Simulation summary

Crystal & System & Theory & Computed bandgap [eV] & observed \\
\hline
wurtzite cadmium sulfide & +2% biaxial strain in the (0001) plane & HSE06@PBE & 2.05 & unstrained CdS (P63mc): band gap = 2.42 eV \\